Calculated properties

According to HSE06, zinc-blende beryllium telluride has a calculated min. direct gap of 4.469 eV. Measurements on it find a smallest direct gap of 4.1 eV (298 K).

According to r²SCAN, AlB2-type titanium diboride in P6/mmm has a ρ_calc of 4.519 g/cm3, an avg. NN distance rNN of 1.956 angstrom, a cell length a of 3.025 angstrom, a c-axis lattice parameter of 3.223 angstrom and a mean bond length between the Ti site and its 12 nearest neighbours of 2.376 angstrom. Measurements on it find a density of 4.5 g/cm³ (pore-free) and a = 3.03, c = 3.21 Å (AlB2 type).

At the HSE06 level, NiAgGa4 in P4/mmm (-3% uniaxial strain along [001]) shows a density of states within about 0.2 eV of the Fermi energy of 0.254 states/eV per atom.

At the GGA-PBEsol level, CdInSbTe in R3m shows a stiffness matrix element C44 of 15.15 GPa, a ν (Hill average) of 0.316, a longitudinal sound velocity vl (polycrystalline) of 3.373 km/s, a polycrystalline transverse sound velocity of 1.750 km/s and a Debye temperature (elastic) of 179.1 K.

At the r²SCAN level, In2CdS4 in Fd-3m shows a volume per atom of 23 A^3/atom. Experimentally, it has a volume of 22.48 Å³/atom (diffraction).

According to r²SCAN, LaOsSbO6 in P312 has a lowest ω_opt(Γ) (< 0 if imaginary) of 100.4 cm⁻¹.

According to HSE06, PbTaNbO6 in P-1 (P-1 order with 33% unlike pairs) has a ρ_calc of 7.146 g/cm3, an avg. NN distance rNN of 1.938 angstrom, a cell length a of 5.368 angstrom, a cell parameter along the b axis of 7.442 angstrom and a c-axis lattice parameter of 7.655 angstrom.

According to GGA-PBEsol, NbMo8 in I4/mmm (remark: without LO-TO splitting) has an ω_max(Γ) of 270 cm⁻¹.

According to MACE-MPA-0 (machine-learned potential), Ga2Al2PSb3 in C2 (on the lattice of Ga2Al2AsSb3) has an incompressibility of 46 GPa.

According to PET-OMat-S (machine-learned potential), paramontroseite VO2 in Pnma (remark: doubtful: it relaxed to a cell whose proportions differ from the given one's by over 8%) has a volume per atom of 11 A^3/atom. When it is measured, the volume is 11.21 Å³/atom (diffraction).

At the r²SCAN level, ScCr4C4 in I4/m (at 6 GPa) shows a volume per atom of 10 A^3/atom.

At the r²SCAN level, MnFePtNi9 in P4mm shows a density of states within about 0.4 eV of the Fermi energy of 0.812 states/eV per atom, a spin polarization near the Fermi level of -57.30 % and a highest spin moment of any atom of 3.615 μB.

At the AM05 level, MnGaGe in P4/nmm (no spin) shows a density of states within about 0.4 eV of the Fermi energy of 0.997 states/eV per atom.

At the rev-vdW-DF2 level, Cu2MoSe4 in Ama2 shows a heat of formation of -0.1 eV atom⁻¹.

At the GGA-PBEsol level, MnIr2Si in Fm-3m (remark: doubtful: the cell is unstable against strain in DFT) shows a stiffness matrix element C11 of 219.7 GPa, a stiffness matrix element C12 of 299.0 GPa and a stiffness matrix element C44 of 101.6 GPa.

At the r²SCAN level, Ba3Sc2Bi4 in C2/m (+1.5% biaxial strain in the (100) plane) shows a conduction-band effective mass of 1.06 m_e.